Calculated properties

- BaSr3Cd4Bi4S2 (Amm2), at 3 GPa: optPBE-vdW V/N 30.8 A^3/atom
- triclinic C₈H₆BrN₃O₂ (P1̄), -2.4% biaxial strain parallel to (001): r2SCAN+D3(BJ) V/N 10.3 A^3/atom [experiment: unstrained C8H6BrN3O2 (P-1): volume 11.27 Å³/atom (298 K, diffraction)]
- rhombohedral ordered In₀.₆Al₀.₄P₀.₆As₀.₄ (R3m), -1.2% biaxial strain parallel to (0001): HSE06 V/N 24.1 A^3/atom
- 1T-Nb₂CS₂ (P3̄m1), 0.5 GPa: BEEF-vdW V/N 16.6 A^3/atom [experiment: Nb2CS2 (P-3m1) at ambient pressure: volume 15.82 Å³/atom (diffraction)]
- monoclinic Zr₄Ga₂S (C2/m): r2SCAN V/N 19.5 A^3/atom
- rhombohedral ordered Mg₀.₅Hg₀.₂₅Zn₀.₂₅S (R3m), R3m-ordered, unlike-pair fraction 40%: r2SCAN V/N 22.6 A^3/atom
- Os4Pd5 (I4/mmm): PET-OMat-S (machine-learned potential) V/N 14.9 A^3/atom
- trigonal PdAu₃Sn₆ (P3m1), -1.6% biaxial strain parallel to (0001): r2SCAN V/N 23.3 A^3/atom
- CuGa2PS2 (I-4m2), +4.5% uniaxial strain along [001]: PBEsol V/N 19.1 A^3/atom
- Ba2CuInO3S (P4/nmm): HSE06 V/N 17.8 A^3/atom
- Mg3Hg4Se7 (R3m), R3m order with 14% unlike pairs: r2SCAN V/N 28.2 A^3/atom
- triclinic Mn₅FePt₂Ni₈ (P1̄), -2% biaxial strain parallel to (001): PBEsol V/N 11.2 A^3/atom
- tetragonal Ta₂Ir₅RuGe₄ (I4/mmm): r2SCAN+SOC V/N 14.6 A^3/atom
- RbSc5Te8 (C2/m), +1% uniaxial strain along [100]: PBEsol V/N 30.5 A^3/atom
- trigonal NbTa₂SiC₄ (P3m1): r2SCAN V/N 13.1 A^3/atom
- monoclinic C₄H₃BrN₂ (P2₁/c), 3 GPa: r2SCAN+D4 V/N 10.4 A^3/atom [experiment: C4H3BrN2 (P21/c) at ambient pressure: volume 12.61 Å³/atom (193 K, diffraction)]